NaFeF3 (Cmcm), spins alternating (001) planes; r²SCAN; largest spin moment on one atom: 3.461 μB [measured: NaFeF3 (Pnma): ordered moment 4.246 μB (for Fe, 2 K, neutron powder diffraction)]
Tl3CoMnO8 (P21/m); PBE+U; largest spin moment on one atom: 0.040 μB
Al6Fe6Eu (Immm); PBE+U; largest spin moment on one atom: 6.720 μB
Ni5MgO8 (F-43m); PBE+U; largest spin moment on one atom: 2.000 μB
ordered Ba0.5Sr0.5MnO3 (P-6m2); LDA (remark: not the ground state); largest spin moment on one atom: 2.349 μB
Fe2Ca3O6 (I4/mmm); r²SCAN; largest spin moment on one atom: 3.850 μB
CrAsP4 (Pna21); GGA-PBE; largest spin moment on one atom: 0.700 μB
Mn3Na2Te3O16 (C2); r²SCAN; largest spin moment on one atom: 3.640 μB
manganese selenide (Cmc21); GGA-PBE; largest spin moment on one atom: 4.643 μB
Bi2FeAlO6 (R3), +3% uniaxial strain along [0001]; GGA-PBE; largest spin moment on one atom: 3.705 μB; energy relative to the unstrained cell: 4.250 meV/atom; uniaxial stress, positive in tension: 4.010 GPa
bismuth ferrite (R3c), spins alternating (0001) planes; GGA-PBEsol; largest spin moment on one atom: 3.456 μB [measured: BiFeO3 (R3c): ordered moment 3.9 μB (for Fe, give or take 0.2, including the spin that spreads onto neighbouring oxygen, at 5 K, by inelastic neutron scattering, on a single crystal)]
VLi8O6 (R-3); PBE+U; largest spin moment on one atom: 1.115 μB
Mg6Mn16Ge6Si (Fm-3m); GGA-PBE; largest spin moment on one atom: 2.550 μB
NiMn3Hf2 (P63/mmc); GGA-PBE; largest spin moment on one atom: 0.000 μB
TlNiHfF7 (Cmcm); r²SCAN; largest spin moment on one atom: 1.790 μB
TaFeCa2O6 (P21/m); PBE+U; largest spin moment on one atom: 4.280 μB
Co5B2Si2 (P63/mmc); GGA-PBE; largest spin moment on one atom: 0.000 μB
MnAgYO4 (Pbcm); PBE+U; largest spin moment on one atom: 3.210 μB
K2CoMnF7 (Imma); PBE+U; largest spin moment on one atom: 4.570 μB
Hf2NbVO8 (Cmm2), -3% uniaxial strain along [100]; GGA-PBEsol; largest spin moment on one atom: 1.673 μB; uniaxial stress, positive in tension: -13.37 GPa
Ti6Co8Ni8Si7 (Fm-3m); GGA-PBE; largest spin moment on one atom: 0.000 μB
NiMgO2 (R-3m); LDA; largest spin moment on one atom: 1.514 μB
calcite-type nickel carbonate; GGA-PBE; largest spin moment on one atom: 1.583 μB [measured: ordered moment 1.9 μB (for Ni, at 4.5 K, by neutron diffraction, on a powder)]
VHfO4 (I41md); PBEsol+U; largest spin moment on one atom: 1.033 μB
MnGe3S2Se2 (Imm2); rVV10; largest spin moment on one atom: 4.269 μB
NiMgRb2F6 (R-3m); PBE+U; largest spin moment on one atom: 1.840 μB
CrRb3Ge2O7 (P63/mmc); PBE+U; largest spin moment on one atom: 2.910 μB
Ge2VBiS5 (P3m1); LDA+U; largest spin moment on one atom: 2.051 μB
KGdO2 (R-3m); r²SCAN; largest spin moment on one atom: 6.750 μB
SrSb2Fe2O7 (R32); r²SCAN; largest spin moment on one atom: 3.930 μB
Cr2V2O7 (Ima2); r²SCAN; largest spin moment on one atom: 3.630 μB
Cr4NaO8 (P1); PBE+U; largest spin moment on one atom: 2.780 μB